Simulation summary

Task: estimate the r²SCAN result for intermetallic CeAg2Cd (Fm-3m) (remark: doubtful).
Answer: volume 22.7 Å^3/atom

Q: What does LDA give for B6Si (Pm-3m)?
A: The volume is 9.8 Å^3/atom.
When it is measured, the volume is 10.06 Å³/atom (diffraction).

Task: estimate the r²SCAN result for zircon-type LuO4V ([001] axis strained uniaxially by -1.2%).
Answer: volume 12.7 Å^3/atom
In the lab, unstrained LuO4V (I41/amd) shows a volume of 12.80 Å³/atom (298 K, diffraction).

Q: What does PBEsol give for intermetallic ZrPd3 (Pm-3m)?
A: The volume is 15.6 Å^3/atom.
Measurements on ZrPd3 (P63/mmc) find a volume of 15.74 Å³/atom (diffraction).

Q: What does HSE06 give for antiperovskite Co3InN?
A: The volume is 11.1 Å^3/atom.

Task: estimate the LDA result for Ca6HfSSe7 (I4mm).
Answer: volume 25.0 Å^3/atom

Task: estimate the r²SCAN+SOC result for intermetallic TaNb2Mo3 (Cmmm).
Answer: volume 16.7 Å^3/atom

Task: estimate the HSE06 result for intermetallic Sr4ZnCd (Cmmm).
Answer: volume 40.0 Å^3/atom

Q: What does r²SCAN+rVV10 give for AsO5Ta (P4/nmm) ([110] axis strained uniaxially by -2.4%)?
A: The volume is 12.5 Å^3/atom.

Q: What does HSE06 give for AlAs2Ga2Sb5 (R3m)?
A: The volume is 29.9 Å^3/atom.

Task: estimate the LDA result for Al3As2BN2 (Cm).
Answer: volume 13.6 Å^3/atom

Q: What does PET-OMat-S (machine-learned potential) give for intermetallic Ti3In (I4/mmm)?
A: The volume is 18.2 Å^3/atom.

Task: estimate the HSE06+D3 result for S (Cmme) (at 1.5 GPa).
Answer: volume 22.8 Å^3/atom
Measurements on S (Fddd) at ambient pressure find a volume of 26.15 Å³/atom (293 K, diffraction).

Q: What does HSE06 give for CaMnF6 (calcium manganese fluoride) (R-3) ([0001] axis strained uniaxially by -4.5%) (remark: doubtful: two programs disagree under PBEsol)?
A: The volume is 15.6 Å^3/atom.

Q: What does PET-OMat-S (machine-learned potential) give for AgAlO2 (Pna21) (-1.2% biaxial strain in the (001) plane)?
A: The volume is 13.0 Å^3/atom.
Experimentally, unstrained AgAlO2 (Pna21) has a volume of 12.73 Å³/atom (diffraction).

Q: What does HSE06+D3(BJ) give for NbS3TeV (P3m1)?
A: The volume is 18.9 Å^3/atom.

Task: estimate the PBEsol result for intermetallic BaAu2Ga2 (I4/mmm).
Answer: volume 22.4 Å^3/atom

Task: estimate the r²SCAN result for Cu2S3Si (Imm2).
Answer: volume 17.4 Å^3/atom

Task: estimate the PET-OMAD-S (machine-learned potential) result for Ca2STe (R3m).
Answer: volume 35.8 Å^3/atom

Q: What does PBEsol give for HfNb5S12TaZr (P1)?
A: The volume is 20.4 Å^3/atom.

Q: What does LAK give for SrPdRhGe2 (strontium palladium rhodium germanide) (I-4m2)?
A: The volume is 20.3 Å^3/atom.

Task: estimate the r²SCAN result for Cd2ZnS3 (P63mc).
Answer: volume 23.4 Å^3/atom

Q: What does PET-OMat-S (machine-learned potential) give for intermetallic FeNi4 (Immm) (ε_biax = +3% in the (100) plane)?
A: The volume is 11.4 Å^3/atom.

Task: estimate the r²SCAN result for Ca2ZrSnN4 (calcium zirconium tin nitride) (P2/m) (at 6 GPa).
Answer: volume 12.8 Å^3/atom